[LDA] tetragonal MgTiO3 (P4mm) (remark: without LO-TO splitting): highest Γ-point phonon frequency = 802 1/cm [experiment: MgTiO3 (R-3): highest zone-centre phonon 714 cm⁻¹ (powder, 293 K, Raman spectroscopy)]
[GFN1-xTB (tight binding)] orthorhombic ordered Sn0.5Ge0.5 (Pmma), applied [100]–[010] shear of +0.75% (remark: without LO-TO splitting): highest Γ-point phonon frequency = 228 1/cm